Simulation summary

Calculations on CsPbIrH6 (#156) with PBEsol+SOC (remark: doubtful: it includes the strain energy of another functional's geometry) yield an E_form of -0.17 eV per atom.
Calculations on PdZr2 (#140) with GGA-PBEsol yield an E_form of -0.49 eV per atom.
Calculations on ordered Cd0.5Hg0.25Zn0.25Te0.5Se0.25S0.25 (#25) with SevenNet-l3i5 (machine-learned potential) yield an E_form of -0.44 eV per atom.
Calculations on TaW3Mo2 (#35) with LDA (remark: doubtful: it includes the strain energy of another functional's geometry) yield an E_form of -0.03 eV per atom.
Calculations on Hf3VO8 (#71) with r²SCAN yield an E_form of -3.42 eV per atom.
With PET-OMAD-S+D3(BJ) (machine-learned potential), we obtain for NaPt2Se3 (#166) (remark: doubtful: it relaxed to a cell whose proportions differ from the given one's by over 8%) an E_form of -0.49 eV per atom.
With rSCAN, we obtain for NbB2 (P63/mmc) (remark: doubtful: it includes the strain energy of another functional's geometry) an E_form of -0.70 eV per atom. In the lab, NbB2 (P6/mmm) shows a formation enthalpy of -198 kJ/mol (298 K, calorimetry).
Calculations on Ni4AuSn3 (P4/mmm) with r²SCAN yield an E_form of 0.01 eV per atom.
Calculations on Ba2TaSnO6 (#123) with LDA yield an E_form of -2.99 eV per atom.
With LDA, we obtain for Au3Rh (#221) (remark: doubtful: it includes the strain energy of another functional's geometry) an E_form of 0.18 eV per atom.
With r2SCAN+D3(BJ), we obtain for Ga2AlP2As (P3m1) an E_form of -0.53 eV per atom.
Calculations on V3Al (#123) with PET-OMat-S (machine-learned potential) yield an E_form of -0.16 eV per atom.